Q: What does DFT (PBEsol) give for AuGaSe2 (space group P3m1)?
A: The density of states within about 0.2 eV of the Fermi level is 0.297 states/eV per atom and the mean Fermi velocity is 2.989 10⁵ m/s.

Q: What does SevenNet-0 (machine-learned potential) give for SnNi2Ga2 (space group P4/mbm, no. 127)?
A: The formation energy is -0.23 eV per atom.

Q: What does DFT-LDA give for molybdomenite (PbSeO3) (+1.6% (001) biaxial strain) (remark: without LO-TO splitting)?
A: The highest zone-center phonon frequency is 750 cm⁻¹.

As measured, unstrained ZrB2 (P6/mmm) has a shear modulus of 220 GPa (ceramic, >95% dense), a C11 of 567.8 GPa (single crystal, 300 K), a C12 of 56.9 GPa (single crystal, 300 K) and a C13 of 120.5 GPa (single crystal, 300 K). As measured, unstrained ZrB2 (hexagonal, P6/mmm) has a Young's modulus of 503 GPa.
Q: What does DFT (PBE) give for ZrB2 (space group P6/mmm, no. 191) (using the TaB2 cell parameters)?
A: The density of states within about 0.2 eV of the Fermi level is 0.101 states/eV per atom, the shear modulus (Hill average) is 308.4 GPa, the Young's modulus (Hill average) is 725.8 GPa, the elastic constant C11 is 762.0 GPa, the elastic constant C12 is 112.7 GPa and the elastic constant C13 is 243.1 GPa.

Task: estimate the DFT (PBEsol) result for AlBiS3 (space group R3c, no. 161) (at 1 GPa).
Answer: static dielectric constant 30.2

Task: estimate the DFT (PBE) result for Ti2SiGe (space group C2/m, no. 12) (+2% (001) biaxial strain) (remark: without LO-TO splitting).
Answer: highest zone-center phonon frequency 320 cm⁻¹

Task: estimate the PET-OMAD-S (machine-learned potential) result for Ru6Ge2Si (space group P-6, no. 174) (-0.5% (0001) biaxial strain).
Answer: energy relative to the unstrained cell 0.879 meV/atom and mean in-plane stress, positive in tension -2.065 GPa

In experiments on Mg (hcp, P63/mmc), the bulk modulus is 36.8 GPa (powder, 300 K, energy-dispersive synchrotron XRD).
Task: estimate the RPBE result for face-centered cubic Mg.
Answer: bulk modulus 30 GPa

Task: estimate the DFT-LDA result for 3R-AlCuO2 (+2.4% (0001) biaxial strain).
Answer: energy relative to the unstrained cell 11.89 meV/atom and mean in-plane stress, positive in tension 7.866 GPa

Q: What does DFT (PBE) give for CrTiBa2O6 (space group P4/mmm, no. 123)?
A: The density is 6.194 g/cm³, the mean distance to the nearest neighbour is 2.143 Å, the lattice constant a is 3.977 Å, the lattice constant c is 7.974 Å and the mean distance from the Cr site to its 6 nearest neighbours is 1.980 Å.

Task: estimate the DFT (PBE) result for CoTe (space group P6_3/mmc, no. 194).
Answer: density of states within about 0.2 eV of the Fermi level 0.778 states/eV per atom

Q: What does DFT-LDA give for a 2D sheet of GeSb2Se4 (remark: doubtful: the gap is so narrow that the bands may be crossed or inverted)?
A: The calculated band gap is 0.06 eV.

Task: estimate the DFT-LDA result for SrCaNb2O6 (space group P4/mmm).
Answer: density 5.433 g/cm³, mean distance to the nearest neighbour 2.148 Å, lattice constant a 5.619 Å, lattice constant c 3.964 Å and mean distance from the Nb site to its 6 nearest neighbours 1.985 Å

Experiment gives SnSe (Fm-3m) a volume of 27.27 Å³/atom (diffraction).
Q: What does DFT-LDA give for rock-salt SnSe (space group Fm-3m)?
A: The volume is 26.1 Å³ per atom.

As measured, CdO (Fm-3m) has a volume of 12.94 Å³/atom (diffraction).
Q: What does DFT (PBE) give for CdO (space group Fm-3m)?
A: The volume is 13.7 Å³ per atom.

Task: estimate the DFT-LDA result for GaSbTe3 (space group R3m, no. 160).
Answer: density of states within about 0.2 eV of the Fermi level 0.346 states/eV per atom

Q: What does DFT (PBE) give for a 2D sheet of CrPO4?
A: The ionization potential is 7.13 eV.

When NaCl (Fm-3m) is measured, the volume is 22.43 Å³/atom (298 K, diffraction).
Task: estimate the DFT (PBEsol) result for rock-salt NaCl (space group Fm-3m, no. 225).
Answer: volume 22.1 Å³ per atom

Q: What does DFT (PBE) give for cubic AlLaO3 (+0.8% (001) biaxial strain)?
A: The mean electron effective mass is 0.57 electron masses.

Q: What does MACE-MPA-0 (machine-learned potential) give for CuAu-ordered Ga2SbAs (space group P-4m2, no. 115) (-0.8% (110) biaxial strain)?
A: The lowest optical phonon at the zone centre (negative if imaginary) is 62.99 cm⁻¹.

Q: What does SevenNet-0 (machine-learned potential) give for NbRuBa2O6 (space group Pmmm, no. 47)?
A: The volume is 13.9 Å³ per atom.

Q: What does MACE-MPA-0 (machine-learned potential) give for ferroelectric RbH2PO4?
A: The energy relative to the P21/c structure is -2.36 meV/atom.

Task: estimate the DFT (PBE) result for AuCoErB2 (space group I-4m2, no. 119).
Answer: net magnetic moment 0.50 μB per atom

Task: estimate the rVV10 result for Sn2NbS6 (space group P-3m1, no. 164) (at 4 GPa).
Answer: change in volume -8.025 %